[optPBE-vdW] ZnIn2 in Fm-3m, no. 225, Sn-on-In substitution, 1 out of 16 (remark: doubtful: it includes the strain energy of another functional's geometry): substitution energy E_sub = 0.1 eV
[r²SCAN+D4] In6GaAs6Sb in P1, no. 1, neutral As-site vacancy (site 3 of 6), supercell of 28 atoms: calculated energy separation between the highest filled and lowest empty states = 0.000 eV
[rVV10] CuAu-ordered copper aluminum diselenide: calculated largest Eg near the Fermi energy = 0.764 eV, calculated energy separation between the highest filled and lowest empty states = 0.764 eV [observed: CuAlSe2 (I-42d): band gap = 2.67 eV (295 K)]
[r²SCAN] HfTiMo2N4 in C2/m, no. 12, (010) slab, 5.8 Å thick layer: mean nearest-neighbor separation = 2.014 angstrom, film thickness (nucleus to nucleus) = 5.140 angstrom, minimum atomic pair distance r_min = 1.933 angstrom
[WC] La2Rh3Au in R-3m, no. 166, Ag-on-Rh substitution, 1 out of 12: average DOS within approximately ±0.4 eV of the Fermi level = 0.674 states/eV per atom
[TASK] LaTaN2O in Pbcm, no. 57: calculated largest Eg near the Fermi energy = 2.011 eV, calculated energy separation between the highest filled and lowest empty states = 2.011 eV [observed: LaTaN2O (alloy, C2/m): band gap = 1.9 eV (optical measurement)]
[PBEsol] ScHf4N4 in I4/m, no. 87: average volume per atom = 13 Å^3/atom
[HSE06] Al8P7As in Pm, no. 6: calculated largest Eg near the Fermi energy = 2.136 eV, calculated energy separation between the highest filled and lowest empty states = 2.136 eV
[PBE0] Sr2MnGe2O7 in P-421m, no. 113, S-on-O substitution (site 2 of 3), 1 out of 28: calculated largest Eg near the Fermi energy = 3.994 eV, calculated energy separation between the highest filled and lowest empty states = 3.994 eV, net spin magnetic moment per cell = 20 Bohr magnetons, maximum spin magnetic moment on a single atom = 4.256 Bohr magnetons [observed: undoped Sr2MnGe2O7 (P-421m): band gap = 3.5 eV (powder, diffuse reflectance)]
[HSE06] Pt2Pd2Sn in C2/m, no. 12, (001) slab, 13.3 Å thick layer: vacuum work function = 5.1 eV
[HSE06] karelianite (vanadium sesquioxide), H-on-O substitution, doped with 16.7% hydrogen: average DOS within approximately ±0.4 eV of the Fermi level = 0.003 states/eV per atom, net spin magnetic moment per cell = 9 Bohr magnetons, maximum spin magnetic moment on a single atom = 2.179 Bohr magnetons
[PBEsol] MgTe in F-43m, Ga substituting for Mg, 1 in 16: calculated largest Eg near the Fermi energy = 1.571 eV, calculated energy separation between the highest filled and lowest empty states = 0.000 eV [observed: undoped MgTe (F-43m): band gap = 3.67 eV (2 K)]